DFT results

| Formula | Symmetry | System | Method | Remark | Mean electron effective mass [electron masses] | experimental value |
|---|---|---|---|---|---|---|
| In₃AlO₆ | R3, no. 146 | +2% biaxial strain parallel to (101̄0), zero out-of-plane strain | LDA | - | 0.20 | - |
| InAlSb₂ | P3m1, no. 156 | +2% axial strain in the [112̄0] direction | GGA-PBEsol | - | 0.04 | - |
| HfSiC₂ | R3m, no. 160 | - | GGA-PBEsol | doubtful | 0.45 | - |
| Cs₃BrI₂ | C2/m, no. 12 | (010) plane strained biaxially by +3% | GGA-PBEsol | - | 0.29 | - |
| InGaAsP | Cm, no. 8 | -3% biaxial strain parallel to (010), zero out-of-plane strain | SCAN | - | 0.09 | - |
| Ge₂ScSbTe₅ | Cm, no. 8 | - | rSCAN | - | 0.11 | - |
| Al₃Ga₅N₈ | Pmm2, no. 25 | - | LDA | - | 0.27 | - |
| Cd₇S₅Se₂ | R3m, no. 160 | +2% axial strain in the [11̄00] direction | GGA-PBEsol | - | 0.09 | - |
| YNbO4 | Cmmm | at 3 GPa | LAK | - | 0.92 | - |
| Sr2CaMoO6 | Fm-3m | at 8 GPa | GLLB-SC | - | 1.14 | - |
| WMoO₄ | Cm, no. 8 | - | r²SCAN | doubtful | 0.64 | - |
| wurtzite CdSe | P63mc | - | LDA (VWN) | doubtful: the gap is so narrow that the bands may be inverted | 0.03 | electron mass = 0.13 m_e (wurtzite, 300 K) |
| SrPbTi₂O₆ | I4mm, no. 107 | in the unit cell of BaSrTi₂O₆ | GGA-PBEsol | doubtful | 0.67 | - |
| LaYAl2O6 | P4/mmm | - | GGA-PBE | - | 0.51 | - |
| 2H-WSe₂ | - | (0001) plane strained biaxially by -1% | rVV10 | - | 0.48 | - |
| GeSi₅ | Pmma, no. 51 | - | GGA-PBEsol | doubtful | 0.26 | - |
| wurtzite ZnSe | P63mc | +1.5% biaxial strain in the (0001) plane, other dimensions held | GGA-PBEsol | - | 0.09 | unstrained ZnSe (F-43m): electron mass = 0.17 m_e |
| MgHgZnTe₃ | Imm2, no. 44 | +1% axial strain in the [010] direction | GGA-PBEsol | - | 0.07 | - |
| Pb₂ZnF₆ | I4/mmm, no. 139 | at p = 7.5 GPa | optB88-vdW | - | 0.98 | - |
| SnSe | - | sheet, ε_biax = -1% in plane | revPBE | doubtful | 0.15 | - |
| SnZnSe₂ | P3m1, no. 156 | - | GGA-PBEsol | - | 0.38 | - |
| LuScAl₂O₆ | Fm3̄m, no. 225 | - | GGA-PBE | - | 0.65 | - |
| NaAgCl₂ | P3̄m1, no. 164 | (0001) plane strained biaxially by -1.5% | GLLB-SC | - | 0.47 | - |
| BaSrTi₂O₆ | R3m, no. 160 | (0001) plane strained biaxially by -1% | PBE+U | - | 0.77 | - |